{"compound": "barium molybdenum oxide (BaMo₂O₄)", "space_group": "Cmcm", "method": "DFT (PBEsol)", "volume [Å³ per atom]": 12.2}
{"compound": "Ca2AlIn3O8", "space_group": "Pm", "method": "DFT (PBEsol)", "volume [Å³ per atom]": 13.0}
{"compound": "yttrium cobalt boride (YCo₃B₂)", "space_group": "P6/mmm", "system": "pressurized to 5 GPa", "expt.": "YCo3B2 (P6/mmm) at ambient pressure: volume 11.18 Å³/atom (diffraction)", "method": "HSEsol", "volume [Å³ per atom]": 10.1}
{"compound": "MgZr3", "space_group": "Pm-3m", "method": "DFT (r2SCAN)", "volume [Å³ per atom]": 22.5}
{"compound": "ordered SrPtSi₂.₅Ge₀.₅", "space_group": "Amm2", "method": "SevenNet-l3i5 (machine-learned potential)", "volume [Å³ per atom]": 19.3}
{"compound": "ordered FrBr₀.₇₅I₀.₂₅", "space_group": "Cmmm", "method": "r²SCAN+SOC", "volume [Å³ per atom]": 54.5}
{"compound": "strontium calcium arsenide (SrCa₂As₂)", "space_group": "P3̄m1", "method": "DFT (r2SCAN)", "volume [Å³ per atom]": 30.7}
{"compound": "Hf4PtAg", "space_group": "P4/mmm", "method": "DFT (r2SCAN)", "volume [Å³ per atom]": 19.9}
{"compound": "zinc chromium fluoride (ZnCrF₆)", "space_group": "R3̄", "method": "SevenNet-0 (machine-learned potential)", "volume [Å³ per atom]": 13.5}
{"compound": "Ba₂IrCu intermetallic", "space_group": "R3m", "method": "DFT (PBEsol)", "volume [Å³ per atom]": 33.5}
{"compound": "ordered Zn₀.₂₅Cd₀.₇₅O", "space_group": "Pmmm", "method": "HSEsol", "volume [Å³ per atom]": 11.9}
{"compound": "barium palladium silicide (BaPdSi₃)", "space_group": "I4mm", "method": "DFT-LDA", "volume [Å³ per atom]": 18.9}
{"compound": "ordered MgSe₀.₅Te₀.₅", "space_group": "I4̄2d", "system": "(001) in-plane biaxial strain of +2.4%", "method": "vdW-DF-cx", "volume [Å³ per atom]": 30.7}
{"compound": "L12 FePt₃", "system": "+3% uniaxial deformation along [110]", "expt.": "unstrained FePt3 (Pm-3m): volume 14.42 Å³/atom (diffraction)", "method": "mBEEF", "remark": "not the ground state", "volume [Å³ per atom]": 14.3}
{"compound": "CdCu₆In intermetallic", "space_group": "P6̄m2", "method": "DFT (PBEsol)", "volume [Å³ per atom]": 13.4}
{"compound": "ZrSn₃S₅Se₃", "space_group": "R3m", "method": "DFT (PBEsol)", "volume [Å³ per atom]": 24.3}
{"compound": "Pd", "space_group": "Fm-3m", "expt.": "volume 14.71 Å³/atom (diffraction)", "method": "r²SCAN-L", "volume [Å³ per atom]": 15.3}
{"compound": "Zn₂OS", "space_group": "I4̄2d", "method": "DFT (PBEsol)", "volume [Å³ per atom]": 15.0}
{"compound": "SrCuO6I", "space_group": "P312", "method": "SevenNet-0+D3(BJ) (machine-learned potential)", "volume [Å³ per atom]": 13.8}
{"compound": "sodium calcium lutetium hydride (NaCaLuH₆)", "space_group": "P6̄", "method": "PET-OMat-S (machine-learned potential)", "volume [Å³ per atom]": 10.9}
{"compound": "Pb3SnO6", "space_group": "R-3", "system": "at 1.5 GPa", "method": "hybrid DFT (HSE06)", "volume [Å³ per atom]": 14.1}
{"compound": "NbPdAl intermetallic", "space_group": "I4mm", "method": "SevenNet-l3i5 (machine-learned potential)", "volume [Å³ per atom]": 16.0}
{"compound": "PdAu7", "space_group": "Fm-3m", "method": "DFT (r2SCAN)", "volume [Å³ per atom]": 17.2}
{"compound": "Ruddlesden-Popper Ba₂ZrO₄", "system": "pressurized to 3 GPa", "expt.": "Ba2ZrO4 (I4/mmm) at ambient pressure: volume 17.16 Å³/atom (diffraction)", "method": "DFT (r2SCAN)", "volume [Å³ per atom]": 16.5}